Simulation summary

We ran r2SCAN meta-GGA on SnPdAg2 (space group Amm2) (on the lattice of Ag2InSn) and found that its mean density of states in a window of roughly ±0.2 eV centred on EF is 0.325 states/eV per atom and its average vF is 6.326 10⁵ m/s. When CuAgS (space group Cmcm) is calculated with DD-r2SCANH+SOC, the calculated direct band gap is 0.946 eV. As measured, CuAgS (room-temperature orthorhombic (beta), Cmc21) has a band gap of 0.9 eV (optical diffuse reflectance). When Pd (space group Fm-3m) (-1.6% biaxial strain in the (110) plane) is calculated with r2SCAN meta-GGA, the mean density of states in a window of roughly ±0.2 eV centred on EF is 2.068 states/eV per atom, the average vF is 3.021 10⁵ m/s, the unscreened plasma energy averaged over polarisation directions is 7.478 eV, the direction-averaged ρλ is 4.303 10⁻¹⁶ Ω m², the strain energy per atom is 4.830 meV atom⁻¹ and the mean biaxial stress (tension positive) is -3.367 GPa. Experiment gives unstrained Pd (Fm-3m) a plasma energy of 5.5 eV. When GdTaO4 (space group P2/c) (-1% biaxial strain in the (001) plane) is calculated with r2SCAN meta-GGA, the net magnetic moment μ is 1.17 μ_B/atom. Measurements on unstrained GdTaO4 (C2/c) find a saturation moment per atom of 1.147 μB (powder, saturating magnetisation at 2 K and 9 T). When TiSnO4 (space group Cmmm) is calculated with HSE06 hybrid DFT, the calculated band gap is 3.38 eV. When Al2Si2AsP (space group Cm) is calculated with PET-OMAD-S (machine-learned potential), the formation energy from the elements is -0.28 eV per atom. We ran DFT-LDA on Al3GaAs3Sb (space group Amm2) and found that its formation energy from the elements is -0.35 eV per atom. We ran PBEsol+DMFT on GaPdTiLi (space group F-43m) and found that its largest paramagnetic-state d-shell local moment at long times is 0.044 μB and its max. instantaneous d moment is 1.661 μB. When KRb3H4 (space group Pm-3m) is calculated with DFT-LDA, the formation energy from the elements is -0.28 eV per atom. We ran LDA+U on Zn6TiO8 (space group Fm-3m) and found that its hole effective mass (harmonic mean over directions) is 0.849 m_e, its VRH shear modulus G is 69.30 GPa, its modulus of elasticity (Hill average) is 183.7 GPa, its C11 is 248.9 GPa and its C12 is 138.9 GPa. When RuHf2N (space group Immm) is calculated with DFT-LDA, the formation energy from the elements is -0.83 eV per atom. When In2Bi2S5O (space group P1) is calculated with DFT (PBEsol), the me* is 0.56 m_e. We ran PET-OMat-S (machine-learned potential) on 1T-PdSe2 (space group P-3m1) and found that its softest optical mode frequency at q = 0 (negative if unstable) is 119.9 cm-1. We ran HSE06 hybrid DFT on Ga2Cu2Se3Te (space group C2) (+1.2% shear strain between [100] and [010]) and found that its softest optical mode frequency at q = 0 (negative if unstable) is 61.77 cm-1. We ran SCAN on NbCo2Si2 (space group I4/mmm) (+1.6% biaxial strain in the (100) plane) and found that its mean density of states in a window of roughly ±0.2 eV centred on EF is 0.447 states/eV per atom. When Hf2SnSSe5 (space group Cm) is calculated with PET-OMat-S+D3(BJ) (machine-learned potential), the formation energy from the elements is -1.01 eV per atom.